Simulation summary

## C₃HfSiTa₃ (space group R3m, rhombohedral)
MACE-MPA-0 (machine-learned potential) results
cell volume per atom: 13.0 A^3/atom

## AlCr₄Mn (space group F4̄3m, cubic)
PET-OMat-S (machine-learned potential) results
cell volume per atom: 12.4 A^3/atom

## Ta6CuP2 (space group P-62m)
TM results
cell volume per atom: 15.6 A^3/atom

## OZr₃ (space group P6₃22, hexagonal), +1% equibiaxial strain in (0001)
SevenNet-l3i5 (machine-learned potential) results
cell volume per atom: 18.4 A^3/atom
lab value: unstrained OZr3 (R-3c): volume 17.83 Å³/atom (diffraction)

## Y8CoAg2 (space group C2/m), +1.5% uniaxial strain along [001]
MACE-MPA-0 (machine-learned potential) results
cell volume per atom: 26.8 A^3/atom

## Cr₂Ta₅V (space group I4/mmm, tetragonal), +4.5% equibiaxial strain in (110)
DFT-r2SCAN results
cell volume per atom: 16.6 A^3/atom

## GeMg₂N₄Zr (space group P2/m, monoclinic)
DFT-r2SCAN results
cell volume per atom: 10.6 A^3/atom

## NbTiMoS6 (space group P3m1), +1% biaxial strain in the (0001) plane
GFN1-xTB (tight binding) results
remark: doubtful: it relaxed to a cell whose proportions differ from the given one's by over 8%
cell volume per atom: 17.0 A^3/atom